DFT results

formula  symmetry  functional  theoretical VBM–CBM gap [eV]  experiment
tetragonal AuNaO  I4/mmm  HSE06  2.08  -
orthorhombic InK$_{3}$P$_{2}$  Ibam  HSE06  1.55  -
monoclinic V$_{2}$P$_{2}$O$_{7}$  C2/m  r2SCAN+U  3.31  -
trigonal HfYSbO$_{6}$  P312  HSE06  5.14  -
trigonal Th$_{2}$N$_{2}$S  P-3m1  HSE06  2.40  -
monoclinic CoFeSi$_{2}$  P2$_{1}$  r²SCAN  0.00  -
orthorhombic vanadia (V$_{2}$O$_{5}$)  Fdd2  PBEsol  2.87  V2O5 (Pmmn): band gap 2.1 eV
tetragonal TaTlBr$_{6}$  I-4  vdW-DF-cx  1.86  -
CsBiCl6  R-3  HSE06  2.01  -
trigonal ScCuS$_{2}$  P3m1  HSEsol  1.86  band gap 2.05 eV (powder, diffuse reflection spectroscopy)
trigonal AuMgLaSb$_{2}$  P3m1  HSE06  0.42  -
tetragonal Fe$_{2}$TlS$_{2}$  I4/mmm  PBEsol  0.00  -
triclinic Ta$_{2}$Hf$_{2}$O$_{9}$  P1  HSE06  4.78  -
orthorhombic cobalt(III) oxyhydroxide (CoO(OH))  P2$_{1}$2$_{1}$2$_{1}$  HSE06  3.37  -
orthorhombic KSi$_{2}$N$_{3}$  Cmc2$_{1}$  DD-r2SCANH  6.08  -
monoclinic Li$_{3}$BF$_{6}$  C2  HSE06  9.26  -